First-principles data

With GGA-PBEsol, we obtain for In₂SbGaAlAs₅ in No. 8 a V/N of 26.4 Å³ per atom.
Calculations on Pt₆InAl intermetallic in No. 123 with GGA-PBEsol yield a V/N of 15.2 Å³ per atom.
Measurements on unstrained SrSiO3 (C2/c) find a volume of 14.92 Å³/atom (293 K, diffraction). With MACE-MPA-0 (machine-learned potential), we obtain for alpha-strontium metasilicate in No. 15 (+3.6% biaxial strain in the (001) plane) a V/N of 16.1 Å³ per atom.
Calculations on indium aluminum nitride (InAl₃N₄) in No. 156 (+2.4% biaxial strain in the (0001) plane) with r²SCAN yield a V/N of 12.0 Å³ per atom.